How well do first-principles methods describe orthorhombic LaScO3 (Pnma)?

Band gap: calculated: HSE06+D3 5.91 eV; GGA-PBEsol 3.93 eV; r2SCAN meta-GGA 4.50 eV; an optimally tuned hybrid with spin-orbit coupling, on the r2SCAN structure 6.38 eV; PBE0 6.63 eV; HSEsol 5.84 eV; GGA-PBE 3.97 eV; vdW-DF 4.01 eV; DD-r2SCANH with spin-orbit coupling, on the r2SCAN structure 6.64 eV; r2SCANh 5.51 eV; HSE06, on the r2SCAN structure 5.83 eV; GW (G₀W₀@r2SCAN) 6.67 eV; HSE06 hybrid DFT 5.86 eV; MS2 4.45 eV | experiment: 6.0 eV (onset of optical conductivity)
Static dielectric constant: calculated: r2SCAN+D3(BJ)-ATM 29.16; HSE06 hybrid DFT 28.3; r2SCANh 28.2; GGA-PBEsol 31.34; r2SCAN meta-GGA 30 | experiment: 30 (298 K)
Melting point: calculated: PET-MAD, by thermodynamic integration, by a universal potential 2372 K | experiment: 2660 K; 2390 °C, or 2663 K (orthorhombically distorted perovskite)
Volume: calculated: r2SCAN meta-GGA 13.32 Å³/atom; RPBE 13.9 Å³/atom; MS2 13.21 Å³/atom; LAK 13.65 Å³/atom; HSE06 hybrid DFT 13.25 Å³/atom; GGA-PBEsol 13.08 Å³/atom; PBE0 13.25 Å³/atom; vdW-DF3-opt2 13.23 Å³/atom; revTPSS 13.32 Å³/atom; DFT-LDA 12.78 Å³/atom; HSE06+D3 12.89 Å³/atom; GGA-PBE 13.55 Å³/atom; the RPA on the volume (on r2SCAN's orbitals) 13.29 Å³/atom; PW91 13.52 Å³/atom | experiment: 13.31 Å³/atom (diffraction)
Density: calculated: GGA-PBE 5.673 g/cm³; DFT-LDA 6.025 g/cm³; r2SCAN+U 5.78 g/cm³; PBE0 5.81 g/cm³; HSE06 hybrid DFT 5.81 g/cm³; r2SCAN+rVV10 5.83 g/cm³; derived from the RPA on the volume (on r2SCAN's orbitals) 5.8 g/cm³; r2SCANh 5.81 g/cm³; r2SCAN meta-GGA 5.78 g/cm³; GGA-PBEsol 5.876 g/cm³ | experiment: 5.786 g/cm³ (perovskite, from unit-cell volume)